DFT results

| formula | symmetry | system | method | remark | result | experiment |
|---|---|---|---|---|---|---|
| CS$_{2}$ | P4$_{2}$/mnm | under an applied pressure of 2 GPa | HISS | - | calculated E$_{g}$ (direct) 3.851 eV | - |
| KAuPSe$_{3}$ | C2/m | -1.2% uniaxial strain parallel to [100] | r²SCAN | - | calculated E$_{g}$ (direct) 1.433 eV | unstrained KAuPSe3 (C2/m): band gap = 1.93 eV (powder, 295 K, diffuse reflectance absorption edge) |
| KLiSe | P4/nmm | - | HSE06 | - | calculated E$_{g}$ (direct) 3.592 eV | - |
| Cd2Zn3Se5 | I-4m2 | +1.2% biaxial strain in the (001) plane | HSE06 | - | calculated E$_{g}$ (direct) 1.848 eV; direction-averaged hole mass m$_{h}$ (harmonic mean) 0.289 m₀; strain energy 1.413 meV per atom; mean biaxial stress (tension positive) 0.737 GPa | - |
| AgCuO$_{2}$ | P2$_{1}$/c | - | LAK | doubtful: the gap is so narrow that the bands may be crossed or inverted | calculated E$_{g}$ (direct) 0.466 eV | - |
| SiO2 | P42/mnm | on the lattice of GeO2 | GLLB-SC | - | calculated E$_{g}$ (direct) 5.377 eV | - |
| Ca$_{3}$SiO | Imma | - | HSE06 | - | calculated E$_{g}$ (direct) 0.615 eV | band gap = 0.87 eV (powder, diffuse reflectance) |
| CdZn$_{7}$Te$_{8}$ | P3m1 | - | B1WC | - | calculated E$_{g}$ (direct) 1.849 eV | - |
| C$_{4}$H$_{4}$N$_{8}$O$_{2}$ | P2$_{1}$/c | under an applied pressure of 4.5 GPa | r2SCAN+D3(BJ) | - | calculated E$_{g}$ (direct) 2.347 eV | - |
| Na$_{2}$ScInCl$_{6}$ | R3 | +0.75% uniaxial strain parallel to [1-100] | HSE06 | - | calculated E$_{g}$ (direct) 3.673 eV | - |
| In$_{2}$Al$_{5}$P$_{3}$As$_{4}$ | R3m | under an applied pressure of 1 GPa | SCAN | - | calculated E$_{g}$ (direct) 1.462 eV | - |
| C$_{5}$FeTe$_{5}$ | C2/c | - | mBJ | - | calculated E$_{g}$ (direct) 0.892 eV | - |
| Al6P3AsSb2 | P3m1 | - | GW (G0W0 from HSE06) | - | calculated E$_{g}$ (direct) 1.684 eV | - |
| vacancy-ordered double perovskite cesium hexachloroplatinate(IV) | - | - | WC | - | calculated E$_{g}$ (direct) 1.821 eV | optical gap = 2.16 eV (powder) |
| CH$_{4}$N$_{2}$O | P2$_{1}$2$_{1}$2 | under an applied pressure of 2 GPa | HISS | - | calculated E$_{g}$ (direct) 7.991 eV; direction-averaged hole mass m$_{h}$ (harmonic mean) 3.220 m₀ | - |
| Al4CN2S | I-42m | - | HSE06 | - | calculated E$_{g}$ (direct) 1.924 eV; Voigt–Reuss–Hill shear modulus 98.27 GPa; isotropic Young's modulus in the Voigt–Reuss–Hill (VRH) scheme 244.9 GPa; second-order elastic constant C$_{11}$ 249.2 GPa; second-order elastic constant C$_{12}$ 116.9 GPa; second-order elastic constant C$_{13}$ 122.9 GPa | - |
| Pb2AgCuS2F2 | P-4m2 | - | HSE12 | - | calculated E$_{g}$ (direct) 2.963 eV | - |
| alpha-Na$_{2}$UO$_{4}$ | - | +4.5% shear deformation between [010] and [100] | r²SCAN | - | calculated E$_{g}$ (direct) 2.138 eV | - |
| MgSn$_{2}$S$_{2}$Se | I4mm | lattice fixed to that of MgPb$_{2}$S$_{2}$Se | LDA | - | calculated E$_{g}$ (direct) 0.446 eV | - |
| SrCaLa$_{2}$Ag$_{2}$Se$_{6}$ | Pm | lattice fixed to that of SrCaLa$_{2}$Ag$_{2}$Te$_{6}$ | r²SCAN | - | calculated E$_{g}$ (direct) 1.788 eV | - |
| BaCdNH | P6$_{3}$mc | - | DD-r2SCANH | - | calculated E$_{g}$ (direct) 2.447 eV; median optical excitation energy 5.504 eV | - |
| Zn5HgSe3Te3 | P3m1 | - | GLLB-SC | - | calculated E$_{g}$ (direct) 0.770 eV | - |
| NaBiS$_{2}$ | R3m | - | WC | - | calculated E$_{g}$ (direct) 1.489 eV | NaBiS2 (alloy, Fm-3m): band gap = 1.4 eV (nanostructure, optical absorption) |
| Zr$_{4}$Pt$_{4}$SnGeSi$_{2}$ | Pm | -2.4% uniaxial strain parallel to [001] | r2SCAN+D3(BJ)-ATM+SOC | - | calculated E$_{g}$ (direct) 1.093 eV | - |
| Cu$_{2}$MgSnS$_{2}$Se$_{2}$ | C2 | - | PBEsol | doubtful: the gap is so narrow that the bands may be crossed or inverted | calculated E$_{g}$ (direct) 0.096 eV | - |
| ZnZrF$_{6}$ | R-3m | lattice fixed to that of CdZrF$_{6}$ | HSE06 | - | calculated E$_{g}$ (direct) 8.131 eV | - |
| AlBiO$_{3}$ | C2/m | - | DD-RSH-CAM | - | calculated E$_{g}$ (direct) 5.053 eV | - |
| CdPb$_{4}$Se$_{5}$ | I4/mmm | biaxially strained by +2% in the (110) plane, cell otherwise fixed | PBEsol | - | calculated E$_{g}$ (direct) 0.532 eV | - |
| YScO$_{3}$ | Pnma | -2% uniaxial strain parallel to [001] | GW (G0W0 from r2SCAN) | - | calculated E$_{g}$ (direct) 6.941 eV; median optical excitation energy 10.90 eV | - |
| Sn$_{3}$ZrS$_{4}$Se$_{4}$ | P2/m | - | GW (G0W0 from r2SCAN) | - | calculated E$_{g}$ (direct) 1.519 eV | - |
| MgZrIrIn | F-43m | - | HSEsol | - | calculated E$_{g}$ (direct) 1.902 eV; direction-averaged hole mass m$_{h}$ (harmonic mean) 0.515 m₀ | - |
| TiO$_{2}$(B) | C2/m | +0.5% uniaxial strain parallel to [100] | MS0 | - | calculated E$_{g}$ (direct) 3.512 eV | unstrained TiO2 (anatase, I41/amd): smallest direct gap = 3.98 eV (experiment quoted from earlier work) |